ordered Hf0.5Ti1.5C (space group P-3m1, no. 164), Ti_{Hf}⁰ center, 36-atom supercell, elemental reference states
functional: vdW-DF3-opt2
remark: doubtful: it includes the strain energy of another functional's geometry
defect formation enthalpy ΔHf: 0.11 eV

TiSi3C4 (space group Amm2, no. 38), Hf_{Ti} center, site fraction 1/6
functional: r2SCAN
unit-cell edge length a: 3.139 Å
b lattice parameter: 6.338 Å
cell length c: 8.955 Å
average distance from the dopant site to its 4 nearest neighbors: 2.096 Å
atomic volume change ΔΩ/Ω0: 0.989 %

In6As5Sb (space group C2, no. 5), Fe_{In} center (next to 4 As), site fraction 1/24
functional: PBEsol
unit-cell edge length a: 6.132 Å
b lattice parameter: 18.39 Å
cell length c: 6.141 Å
average distance from the dopant site to its 4 nearest neighbors: 2.402 Å
atomic volume change ΔΩ/Ω0: -1.283 %

In6P5As(100) (space group C2, no. 5), thickness t = 6.3 Å
functional: HSE06
surface energy γ: 0.72 J/m2

Nb3Hf5CN7 (space group Pm, no. 6), V_{Nb}⁰ center (site 2 of 3), 32-atom supercell
functional: mTASK
density of states within about 0.4 eV of the Fermi energy: 0.247 states/eV per atom

intermetallic CrAl8(001) (space group I4/mmm, no. 139), thickness t = 7.8 Å
functional: r2SCAN+rVV10
magnetic moment: 0.39 μB per atom

hafnium niobium titanium oxide HfNb2TiO8 (space group Cmm2, no. 35), Bi_{Ti} center, site fraction 1/4
functional: PBEsol
density of states within about 0.4 eV of the Fermi energy: 0.458 states/eV per atom
spin polarization near the Fermi level: 33.29 %
M_tot per cell: 6.083 μB
maximum atom-resolved spin moment: 0.507 μB

A15 AuTa3 (space group Pm-3n, no. 223), Cu_{Au} center, site fraction 1/8
functional: HSE06
substitution energy: 0.55 eV

lanthanum bismuth telluride La3Bi2Te (space group P-3m1, no. 164)
functional: MACE-MPA-0 (machine-learned potential)
frequency of the lowest Γ-point optical mode (negative values denote imaginary frequencies): 57.82 cm⁻¹

intermetallic Ti2AgAl3(11-20) (space group P3m1, no. 156), thickness t = 7.3 Å
functional: PBEsol
WF: 3.88 eV

intermetallic SrAl2(11-20) (space group P6/mmm, no. 191), thickness t = 13.9 Å
functional: r2SCAN
density of states within about 0.2 eV of the Fermi energy: 0.651 states/eV per atom

Zn3STe2 (space group Imm2, no. 44)
functional: PBEsol
Debye characteristic temperature from elastic data: 254.8 K

Hf6C3N2O (space group P-1, no. 2), V_{Hf}⁰ center (next to 3 C and 3 N), 36-atom supercell, elemental reference states
functional: r2SCAN+SOC
remark: doubtful: it includes the strain energy of another functional's geometry
defect formation enthalpy ΔHf: 4.23 eV

Co4InO8 (space group F-43m), (001) surface, 4.1 Å film
functional: LDA+U
density of states within about 0.2 eV of the Fermi energy: 0.425 states/eV per atom
spin polarization near the Fermi level: 99.56 %
maximum atom-resolved spin moment: 1.610 μB

PbIn2HgI2Cl2 (space group Cm, no. 8)
functional: PBEsol
direction-averaged hole mass mh (harmonic mean): 0.478 m₀
mixing enthalpy with respect to C2/m HgIn2PbCl4 and C2/m HgIn2PbI4: 8.256 meV per atom

Zn2SiO4 (space group I-42m, no. 121)
functional: SCAN
remark: doubtful: it includes the strain energy of another functional's geometry
enthalpy of formation: -2.27 eV atom⁻¹
expt.: Zn2SiO4 (R-3): formation enthalpy -1636.7 kJ/mol (298 K)

intermetallic Sc2Pt2Ga3Al (space group Cm, no. 8), Sc_{Pt}⁰ center (next to 1 Al, 5 Ga and 3 Sc), 32-atom supercell, elemental reference states
functional: HSE06
remark: doubtful: it includes the strain energy of another functional's geometry
defect formation enthalpy ΔHf: 4.06 eV

ζ-V4C3
functional: BLYP
density of states within about 0.2 eV of the Fermi energy: 0.503 states/eV per atom

intermetallic HfAgZn(11-20) (space group P-6m2, no. 187), thickness t = 4.5 Å
functional: PBEsol
⟨dNN⟩: 2.845 Å
height difference between the highest and lowest nuclei in the film: 3.228 Å
shortest nearest-neighbor distance: 2.827 Å

hafnium copper silicide HfCuSi2 (space group P4/nmm, no. 129), (100) facet, thickness t = 3.7 Å
functional: HSE06
WF: 3.98 eV

nickel silicide NiSi (space group P4/mmm, no. 123)
functional: PBEsol
volume: 11.0 A^3/atom
expt.: NiSi (Pnma): volume 12.10 Å³/atom (diffraction)

intermetallic Au2Ag7Sn3 (space group Amm2, no. 38), Hg_{Au} center, site fraction 1/6
functional: PET-OMat-S (machine-learned potential)
substitution energy: 0.19 eV

ordered AlP0.5As0.5, (110)-oriented film, slab thickness of about 8 Å
functional: HISS+SOC
IP: 6.36 eV

lithium strontium tin selenide Li2SrSnSe4 (space group I-42m, no. 121), (100) facet, thickness t = 7.0 Å
functional: HSE06
calculated electronic band gap: 3.17 eV